DFT results

compound & symmetry & case & theory & volume [Å³/atom] & measured \\
\hline
Mo$_{2}$B & P$\bar{3}$1m, trigonal & - & HSE06 hybrid DFT & 12.8 & Mo2B (I4/mcm): volume = 12.15 Å³/atom (diffraction) \\
MnGa & Pm$\bar{3}$m, cubic & - & HSE06 hybrid DFT & 16.3 & - \\
LuZr$_{3}$ & P4/mmm, tetragonal & - & HSE06 hybrid DFT & 25.1 & - \\
Mg$_{3}$Ni$_{2}$Pd$_{4}$Sb$_{3}$ & Imm2, orthorhombic & - & r2SCAN meta-GGA & 16.2 & - \\
HfTiZnCu & P4mm & - & r2SCAN meta-GGA & 16.1 & - \\
Ga$_{2}$SSe$_{2}$ & I4$_{1}$md, tetragonal & - & DFT (PBEsol) & 27.2 & - \\
ZrTa$_{7}$ & P4/mmm, tetragonal & - & r2SCAN meta-GGA & 18.6 & - \\
MgTe & F-43m & +2% uniaxial strain along [001] & DFT-LDA & 33.2 & unstrained MgTe (P63mc): volume = 32.42 Å³/atom (diffraction) \\
TiSnS$_{2}$Se$_{2}$ & Pm, monoclinic & at 6 GPa & r2SCAN+D3(BJ) & 20.2 & - \\
In$_{2}$Al$_{5}$P$_{3}$Bi$_{4}$ & R3m, rhombohedral & - & SevenNet-0 (machine-learned potential) & 28.9 & - \\
AgCuIn$_{2}$Se$_{4}$ & I$\bar{4}$2m, tetragonal & - & DFT (PBEsol) & 25.6 & - \\
PbCd$_{5}$Te$_{6}$ & R3, rhombohedral & - & SevenNet-0 (machine-learned potential) & 38.1 & - \\
GaAl$_{3}$PAs$_{3}$ & Cm, monoclinic & -0.5% biaxial strain in the (010) plane & GFN1-xTB (tight binding) & 21.9 & - \\
Ga$_{3}$AlSb$_{3}$N & Pmm2, orthorhombic & - & DFT (PBEsol) & 22.7 & - \\
RbNaTa$_{2}$O$_{6}$ & Fm$\bar{3}$m, cubic & - & DFT (PBEsol) & 12.7 & - \\
Pt5Au & P4/mmm & - & HSE06 hybrid DFT & 15.5 & - \\
MgZrAu$_{2}$ & P6$_{3}$/mmc, hexagonal & - & r2SCAN meta-GGA & 19.2 & - \\
MgLiCuSnS$_{4}$ & I$\bar{4}$, tetragonal & +2% biaxial strain in the (001) plane & HSE06 hybrid DFT & 21.7 & - \\
Ba$_{3}$In$_{2}$As$_{3}$P & C2, monoclinic & at 3 GPa & HISS & 29.7 & - \\
HfWZr$_{2}$C$_{4}$ & Pmmm, orthorhombic & - & DFT (PBEsol) & 11.8 & - \\
SnPb5Te6 & P-31m & - & r2SCAN meta-GGA & 35.0 & - \\
In$_{4}$PAsSb$_{2}$ & R3m, rhombohedral & at 0.5 GPa & DFT-LDA & 29.6 & - \\
MgTiPtCu & F$\bar{4}$3m, cubic & - & PET-OMat-S (machine-learned potential) & 15.3 & - \\
Cu$_{3}$AlS$_{4}$ & I$\bar{4}$2m, tetragonal & - & MS-B86bl & 18.2 & - \\
V$_{2}$AuCu & P4mm, tetragonal & - & r2SCAN meta-GGA & 13.9 & - \\
Mg$_{2}$Y$_{3}$In & P$\bar{3}$m1, trigonal & - & r2SCAN-L & 26.6 & - \\
ScCu$_{2}$Ga & P4/mmm, tetragonal & - & HSE06 hybrid DFT & 15.5 & ScCu2Ga (Fm-3m): volume = 14.59 Å³/atom (diffraction) \\
Zr3N4 & R-3m & +0.8% biaxial strain in the (0001) plane & DFT (PBEsol) & 12.1 & unstrained Zr3N4 (I-43d): volume = 10.94 Å³/atom (diffraction) \\
Sc2Co3Ir & R-3m & - & SevenNet-l3i5 (machine-learned potential) & 14.5 & - \\
Ag3InGa2Te6 & C2 & - & BEEF-vdW & 33.7 & - \\
ZrTaSi$_{2}$Te$_{2}$ & Imma, orthorhombic & - & rVV10 & 22.5 & - \\
CuPS$_{4}$ & P$\bar{1}$, triclinic & - & DFT-LDA & 21.3 & - \\